{"formula": "tetragonal ordered Ge0.5Si0.5C", "sg": "P-4m2, no. 115", "xc": "DFT (PBEsol)", "volume [Å³ per atom]": 11}
{"formula": "VFeSb", "sg": "F-43m", "xc": "r2SCAN meta-GGA", "volume [Å³ per atom]": 16}
{"formula": "C15 TaV2", "sg": "Fd-3m", "case": "at 6 GPa", "xc": "r2SCAN meta-GGA", "volume [Å³ per atom]": 15, "expt.": "TaV2 (Fd-3m) at ambient pressure: volume = 15.29 Å³/atom (diffraction)"}
{"formula": "antifluorite K2Se", "sg": "Fm-3m, no. 225", "xc": "DFT-LDA", "volume [Å³ per atom]": 34, "expt.": "volume = 37.69 Å³/atom (diffraction)"}
{"formula": "tetragonal Ta2Si", "sg": "I4/mcm, no. 140", "case": "ε_biax = +2% in the (110) plane", "xc": "DFT (PBE)", "volume [Å³ per atom]": 17}
{"formula": "diamond cubic Si", "xc": "MACE-MPA-0 (machine-learned potential)", "volume [Å³ per atom]": 20, "expt.": "volume = 20.02 Å³/atom (diffraction)"}
{"formula": "3C-GaP", "case": "ε_biax = -0.5% in the (001) plane", "xc": "GFN1-xTB (tight binding)", "volume [Å³ per atom]": 22, "expt.": "unstrained GaP (F-43m): volume = 20.24 Å³/atom (diffraction)"}
{"formula": "rock-salt PbSe", "xc": "DFT (PBE)", "volume [Å³ per atom]": 30, "expt.": "volume = 28.45 Å³/atom (120 K, diffraction)"}
{"formula": "cubic TaRu3", "sg": "Pm-3m, no. 221", "xc": "DFT-LDA", "volume [Å³ per atom]": 14}
{"formula": "tetragonal ordered Ta0.5Nb0.5Ru", "sg": "P4/mmm, no. 123", "xc": "r2SCAN meta-GGA", "volume [Å³ per atom]": 16}
{"formula": "tetragonal WNbSi4", "sg": "P4/mmm, no. 123", "xc": "DFT (PBEsol)", "volume [Å³ per atom]": 14}
{"formula": "trigonal WMoCSi", "sg": "P3m1, no. 156", "xc": "r2SCAN meta-GGA", "volume [Å³ per atom]": 13}
{"formula": "cubic Ba2InVO6", "sg": "Fm-3m, no. 225", "xc": "r2SCAN meta-GGA", "volume [Å³ per atom]": 13}
{"formula": "Hf2CN", "sg": "P4/mmm", "xc": "DFT (PBE)", "volume [Å³ per atom]": 12}
{"formula": "wurtzite ZnS", "xc": "PET-OMat-S (machine-learned potential)", "volume [Å³ per atom]": 20, "expt.": "volume = 19.81 Å³/atom (diffraction)"}
{"formula": "cubic ordered K0.75Na0.25Cl", "sg": "Pm-3m, no. 221", "xc": "DFT (PBE)", "volume [Å³ per atom]": 30}